Simulation summary

We ran HSE06 hybrid DFT on LiSr₂AuO₄ (P4/mmm) (+1% biaxial strain in the (001) plane) and found that its cell volume per atom is 14.2 Å^3/atom.
When CsRbAg6Te4 (C2/m) (+1.6% uniaxial strain along [001], other dimensions held) is calculated with mBJ, the calculated E_g is 2.83 eV.
When Al₆Se₅S (P3m1) is calculated with HSE06+D3, the lattice parameter a is 3.703 Å, the cell parameter along the c axis is 24.97 Å, the crystallographic density D_x is 3.296 g cm⁻³, the ⟨d_NN⟩ is 2.417 Å, the shortest Al nearest-neighbour distance is 2.349 Å and the maximum first-shell Al–neighbour separation r_max is 2.574 Å.
When Mn2Pd3Ni (C2/m) (-2.4% uniaxial strain along [010]) is calculated with optPBE-vdW, the density of states within about 0.2 eV of the Fermi energy is 0.668 states/eV per atom, the spin polarisation near the Fermi level is -31.91 % and the largest local spin magnetic moment μ_spin is 3.808 μB.
We ran GGA-PBEsol on Sr₂Si₃O₈ (C2/m) and found that its median of the energy distribution of optical transitions is 11.68 eV.
We ran r2SCAN meta-GGA on MnFe₃PtNi (Pmm2) (at 5 GPa) and found that its magnetic moment per atom is 2.25 Bohr magnetons per atom.
We ran HSE06 hybrid DFT on SnTiCl₆ (Fm-3m) (remark: doubtful: it includes the strain energy of another functional's geometry) and found that its E_f is -1.32 eV per atom.
When C₈H₁₄O₄ (P1) is calculated with HSE06+D3(BJ), the calculated direct gap E_g,dir is 6.902 eV and the reciprocal of the direction-averaged inverse hole effective mass is 3.062 m_e.
When CuPS₃ (C2/m) (C2/m order with 43% unlike pairs) is calculated with WC, the calculated E_g is 0.00 eV. In the lab, CuPS3 (P42/mnm) shows a band gap of 2.2 eV (298 K, UV-vis diffuse reflectance).
We ran r2SCAN meta-GGA on Ag₄Mg₅Tl (P4/mmm) and found that its lattice parameter a is 3.290 Å, its cell parameter along the c axis is 17.69 Å, its crystallographic density D_x is 6.568 g cm⁻³, its ⟨d_NN⟩ is 2.890 Å, its shortest Mg nearest-neighbour distance is 2.850 Å and its maximum first-shell Mg–neighbour separation r_max is 3.314 Å.
When Ca₂ZnO₂I₂ (C2/m) is calculated with r2SCAN meta-GGA, the crystallographic density D_x is 4.385 g cm⁻³, the ⟨d_NN⟩ is 2.360 Å, the lattice parameter a is 11.27 Å, the lattice constant b is 4.033 Å, the cell parameter along the c axis is 8.409 Å and the β (conventional cell) is 121.3 degrees.
When Ti₆RuTeSe (P-6) is calculated with HSE06 hybrid DFT, the calculated E_g is 0.00 eV.
When TiNbGe₂Si₂ (F222) is calculated with PET-OMat-S (machine-learned potential), the softest optical mode frequency at q = 0 (negative if unstable) is 124.3 cm^-1.
When Zn₃P₂O₈ (P-1) (-2.25% uniaxial strain along [010]) is calculated with HSE06 hybrid DFT, the calculated direct gap E_g,dir is 5.583 eV, the reciprocal of the direction-averaged inverse hole effective mass is 1.775 m_e, the ΔE vs. the undeformed cell is 1.380 meV atom⁻¹ and the stress along the uniaxial loading direction (positive for tension) is -1.663 GPa.
We ran SCAN+rVV10 on L12 FePt₃ (Pm-3m) (-1.6% biaxial strain in the (001) plane) (remark: not the ground state) and found that its density of states within about 0.2 eV of the Fermi energy is 0.809 states/eV per atom, its average electron speed at the Fermi level is 4.216 10⁵ m/s, its spin polarisation near the Fermi level is -20.56 %, its largest local spin magnetic moment μ_spin is 3.488 μB, its ΔE vs. the undeformed cell is 9.024 meV atom⁻¹ and its mean in-plane stress σ_∥ (positive = tensile) is -6.109 GPa. In experiments on FePt3 (Pm-3m), the ordered moment is 3.3 μB (for Fe, in the phase with alternating ferromagnetic (110) sheets, on a bulk sample).
We ran PET-MAD-S 1.6 (machine-learned potential) on SnSi7C8 (R3m) (+1% biaxial strain in the (0001) plane) and found that its cell volume per atom is 11.3 Å^3/atom.
We ran r2SCAN meta-GGA on Al₃PAs₂ (P-3m1) and found that its E_f is -0.30 eV per atom.
When Hf₂VSe₃Te₃ (P3m1) is calculated with r²SCAN+rVV10, the E_f is -1.03 eV per atom.
When Pd3Ni3GeSi5 (P4mm) is calculated with r²SCAN-L, the E_f is -0.28 eV per atom.
We ran GGA-PBEsol on corundum-type Mg₄Ta₂O₉ (-0.75% biaxial strain in the (0001) plane) (remark: doubtful) and found that its reciprocal of the direction-averaged inverse hole effective mass is 1.235 m_e.
When Nb₆FeSb₂ (P-62m) is calculated with r²SCAN+rVV10, the density of states within about 0.2 eV of the Fermi energy is 0.661 states/eV per atom.
We ran GGA-PBEsol on Sn₆Se₅Te (P-3m1) and found that its E_f is -0.42 eV per atom.
We ran r²SCAN+rVV10 on CaPb₂Hf₃O₉ (Cmmm) and found that its calculated direct gap E_g,dir is 3.566 eV.
We ran r2SCAN meta-GGA on LaIrSbO₆ (P312) (-1.5% biaxial strain in the (0001) plane) and found that its strain along the (0001) plane normal is 1.956 %.
We ran r2SCAN meta-GGA on Sb₂MoO₆ (Aea2) (remark: doubtful: it includes the strain energy of another functional's geometry) and found that its E_f is -1.77 eV per atom.
When CaTcF₆ (R-3) is calculated with GGA-PBEsol (remark: doubtful: the average over energy may be far from the value at the Fermi level itself, and can even change the other way), the density of states within about 0.2 eV of the Fermi energy is 1.878 states/eV per atom.
We ran GGA-PBEsol on MgVF₆ (Fm-3m) and found that its cell volume per atom is 13.9 Å^3/atom.
We ran r2SCAN meta-GGA on rock-salt magnesium sulfide (Fm-3m) and found that its cell volume per atom is 17.6 Å^3/atom. Experiment gives it a volume of 17.61 Å³/atom (diffraction).
When PdTe (palladium monotelluride) (Fm-3m) is calculated with optB88-vdW, the cell volume per atom is 22.8 Å^3/atom. When PdTe (P63/mmc) is measured, the volume is 21.17 Å³/atom (diffraction).
We ran HSE06 hybrid DFT on ScInS2 (R3m) (at 1 GPa) and found that its ΔV/V is -1.912 %.
When WSn2S4Se2 (P-1) (P-1 order) is calculated with HSE06 hybrid DFT (remark: doubtful: it includes the strain energy of another functional's geometry), the ΔE relative to the C2/m configuration is -91.52 meV atom⁻¹.
When NbSn (I4/mmm) is calculated with SevenNet-0 (machine-learned potential), the cell volume per atom is 23.5 Å^3/atom.